Calculated properties

At the rev-vdW-DF2 level, rhombohedral In2 S2 Se1 in R-3m shows a mean atomic volume of 23.5 A^3/atom.
According to MACE-MPA-0 (machine-learned potential), Fe7Pt in Cmmm has a mean atomic volume of 12.6 A^3/atom.
According to DFT (PBEsol), triclinic As2 Fe3 O8 in P-1 has a mean atomic volume of 12.3 A^3/atom.
According to r2SCAN meta-GGA, NiAs-type ZrTe in P63/mmc has a mean atomic volume of 24.1 A^3/atom. Experimentally, ZrTe (P63/mmc) has a volume of 22.75 Å³/atom (diffraction).
According to DFT (PBEsol), CaPdAgSn2 in F222 (I-4m2 order) has a mean atomic volume of 23.1 A^3/atom.
According to DFT (PBEsol), monoclinic magnesium nickel silicide (Mg2Ni2Si3) in C2/m (at 8 GPa) has a mean atomic volume of 13.1 A^3/atom.
At the PET-OMat-S (machine-learned potential) level, orthorhombic ordered Cd0.5Hg0.5S in Pna21 shows a mean atomic volume of 26.6 A^3/atom.
According to PET-OMat-S (machine-learned potential), monoclinic Ac1 La1 Se1 Te3 Tl2 in C2/m ((001) biaxial strain, ε = -0.5%) has a mean atomic volume of 38.4 A^3/atom.